According to r2SCAN+D4, AuTaCl₇ in C2 has a ΔH_f of -1.22 eV/atom.
Experiment gives Rb3Sb (cubic, Li3Bi type, Fm-3m) a band gap of 1.0 eV (p-type). At the HSE06 hybrid DFT level, hexagonal Rb3Sb in P63/mmc shows a calculated smallest valence-to-conduction band separation at the same k-point of 0.77 eV.
At the r2SCAN+rVV10 level, Bi₂NpO₆Cl in P3̄m1 shows a ΔH_f of -1.70 eV/atom.
At the r2SCAN meta-GGA level, Li₅FeN₂ in P6/mmm shows a calculated energy gap of 0.00 eV.
At the r2SCAN meta-GGA level, Mg₃Cd₅B₄ in P6̄m2 shows a G of 40 GPa and a Young's modulus E of 105 GPa.
According to optB86b-vdW, Na₄PdSe₂S in C2/m has a ΔH_f of -0.87 eV/atom.
At the r2SCAN meta-GGA level, GdNi₃B₂ in P6/mmm shows a B_0 of 195 GPa.
According to DD-RSH-CAM with spin-orbit coupling, RbHSe in P4/nmm has a calculated energy gap of 4.67 eV.
According to DFT (PBE), LiLaEuTe₃ in Cmcm has a magnetic moment of 1.17 μB per atom.
At the r2SCAN+rVV10 level, V₂SeBr₂ in P3̄m1 shows an average volume per atom of 22.6 A^3/atom.
According to r2SCAN meta-GGA, VFe₂P in I4/mmm has a maximum local magnetic moment of 1.47 Bohr magnetons, a μ_0M_s of 0.00 T, an unsigned degree of spin polarisation at E_F of 0.0 % and a magnetic energy difference ΔE = E_other − E_FM (lowest-energy other order) of -13 meV per magnetic atom.
According to r2SCAN meta-GGA, Zr₅AlSn₃ in P6₃/mcm has a calculated energy gap of 0.00 eV.
According to r2SCAN meta-GGA, LiCoN in Pnma has a magnetic moment of 0.00 μB per atom.
According to r2SCAN meta-GGA, Fe2SiS4 in Fd-3m (remark: the magnetic order is undecided) has a maximum local magnetic moment of 3.38 Bohr magnetons and a μ_0M_s of 0.00 T.
As measured, AlF3 (R-3c) has a volume of 10.90 Å³/atom (diffraction). At the r2SCAN meta-GGA level, ReO3-type AlF₃ shows an average volume per atom of 11.7 A^3/atom.
At the r2SCAN+U level, KFe₃O₆ in P6₃22 shows a crystallographic density D_x of 3.46 g/cm^3.
According to r2SCAN meta-GGA, TcAlSi in P4/nmm has a ΔH_f of -0.68 eV/atom.
At the r2SCAN+rVV10 level, AlGeTe in P3̄m1 shows an average volume per atom of 28.1 A^3/atom.
At the r2SCAN meta-GGA level, AgPbF₆ in P1̄ shows an average discharge voltage to a 1.5 V cutoff vs. Li metal of 3.97 V, a Li storage capacity down to 1.5 V of 375 mAh/g and a volume expansion on discharge to 1.5 V vs. Li metal of 17 %.
According to HSEsol, Na₂LiScP₂ in Ibam has a ΔH_f of -0.86 eV/atom.
At the r2SCAN+U+rVV10 level, LiV₂O₅ in Cmc2₁ shows a ΔH_f of -2.38 eV/atom.
At the DFT (PBE) level, SmRh₅ in P6/mmm shows a G of 76 GPa and a Young's modulus E of 199 GPa.
According to HSE06 hybrid DFT, Ca₂Hf₃O₈ in R3̄m has a ΔH_f of -3.45 eV/atom.
At the r2SCAN+U level, La2U2O9 in P-3m1 shows a calculated energy gap of 2.34 eV.